According to SCAN+rVV10, an Ag_V center in Cu3Au-type VIr3 (substitution level 1/8) has an average DOS within approximately ±0.4 eV of the Fermi level of 0.639 states/eV per atom.
At the HSE06 hybrid DFT level, beryllium cadmium zinc sulfide (Be2Cd2Zn3S7) in Cm, monoclinic shows a calculated largest energy gap near the Fermi level of 3.250 eV and a calculated occupied-unoccupied gap of 3.250 eV.
At the DFT-LDA level, a Cr_Cu center (site 1 of 2) in enargite-type Cu3SbS4 (substitution level 1/12) shows an average DOS within approximately ±0.4 eV of the Fermi level of 0.408 states/eV per atom.
According to vdW-DF-cx, Zn substituting for Mn (4-fold site) in Mn5NiS8 in I-4m2 (1 in 10) (remark: doubtful: it includes the strain energy of another functional's geometry) has a substitution energy E_sub of -0.34 eV.
At the HSE06 hybrid DFT level, a Si_Ga center (site 1 of 2) in cesium gallium phosphide (Cs3GaP2) in P21/c, monoclinic (substitution level 1/8) (remark: doubtful: it includes the strain energy of another functional's geometry) shows a substitution energy E_sub of 0.57 eV.
According to DFT (PBEsol), the Ta-Nb-Ru-Co compound Ta2Nb2Ru5Co in Cm, monoclinic has a formation enthalpy of -0.25 eV/atom.
At the MACE-MPA-0 (machine-learned potential) level, Ba2HgIn in Immm shows a bulk modulus K of 26 GPa.
According to BEEF-vdW, a Sb_Se center (next to 1 Ag, 2 Al and 1 Sn) in silver aluminum tin selenide (AgAlSnSe4) in Imma, orthorhombic (substitution level 1/16) has a substitution energy E_sub of 1.69 eV.
At the DFT-LDA level, a Zr_Sb^{0} center in scandium zirconium antimonide (Sc3ZrSb2) in P-4m2, tetragonal (24 atoms per supercell) shows an average DOS within approximately ±0.4 eV of the Fermi level of 0.957 states/eV per atom.
According to DFT (PBEsol), a Ta_Nb center in 1T-niobium(IV) sulfide in P-3m1, trigonal (substitution level 1/9) (remark: doubtful: it includes the strain energy of another functional's geometry) has a substitution energy E_sub of -0.22 eV.
According to HSE06 hybrid DFT, scheelite scandium orthovanadate has a volume per atom of 10.4 Å3/atom. Measurements on ScVO4 (I41/amd) find a volume of 11.72 Å³/atom (diffraction).
According to r2SCAN meta-GGA, the (1 0 0) face of CaFeO3 (calcium ferrate(IV)) in Pnma, orthorhombic (10.5 Å thin film) has an E_surf of 1.01 J/m^2.
According to vdW-DF3-opt2, the (1 1 0) face of Zr-Ti-Ni compound Zr2TiNi in P4mm, tetragonal (8.7 Å thin film) (remark: doubtful: it includes the strain energy of another functional's geometry) has an E_surf of 1.83 J/m^2.
At the HSE06+D3(BJ) level, Hf2PSe2 in R-3m, rhombohedral (remark: doubtful: it includes the strain energy of another functional's geometry) shows a formation enthalpy of -1.51 eV/atom.
According to HSE06 hybrid DFT, a neutral S-on-Te antisite in SnGeSTe in Pm (32-atom cell, from the pure elements) (remark: doubtful: it includes the strain energy of another functional's geometry) has an E_f of -0.47 eV.
At the HISS level, the (10-10) face of copper gold oxide (CuAuO2) in P63/mmc, hexagonal (10.3 Å thin film) shows a highest spin magnetic moment among all atomic sites of 0.532 Bohr magnetons.
According to r2SCAN+rVV10, a W_Se^{0} center in ordered W0.75Mo0.25S1.5Se0.5 in P-6m2, hexagonal (36 atoms per supercell) has an average displacement of first-nearest-neighbor atoms away from the defect site of -0.138 Å and a maximum host-atom displacement of 0.143 Å.
At the DFT-LDA level, the (1 1 0) face of Zr-Pd-Al compound Zr2PdAl in P4/mmm, tetragonal (10.6 Å thin film) shows a calculated VBM–CBM gap of 0.00 eV.
At the WC level, a Bi_W center (15-fold site) in W5Si3 (pentatungsten trisilicide) in C2/c, monoclinic (substitution level 1/20) shows an average DOS within approximately ±0.4 eV of the Fermi level of 0.563 states/eV per atom.
At the HSE06 hybrid DFT level, HfZrTiNi4P4 in Pm, monoclinic shows a calculated VBM–CBM gap of 0.00 eV.
At the r2SCAN meta-GGA level, the Ca-Co-Sn compound CaCo4Sn6 in I-42m, tetragonal shows a calculated VBM–CBM gap of 0.00 eV.
According to r2SCAN+SOC, a Zn_Ag^{0} center (site 3 of 5) in Ag-Zn-Ga compound Ag12Zn3Ga in P4/mmm, tetragonal (32-atom supercell, elemental reference states) (remark: doubtful: it includes the strain energy of another functional's geometry) has an E_f of 0.01 eV.
According to r2SCAN meta-GGA, Zn3Cd5SeTe7 in Pmm2 has a m_h* (harmonic average over directions) of 0.225 m0, a median optical transition energy of 4.734 eV and a formation energy referenced to the Pmm2 phases of Zn8SeTe7 and Cd8SeTe7 of 11.03 meV atom⁻¹.
According to r2SCAN+rVV10, an atomically thin sheet of KSnFI2 in P21/m, monoclinic (N = 2 layers) has an ionization potential of 5.73 eV.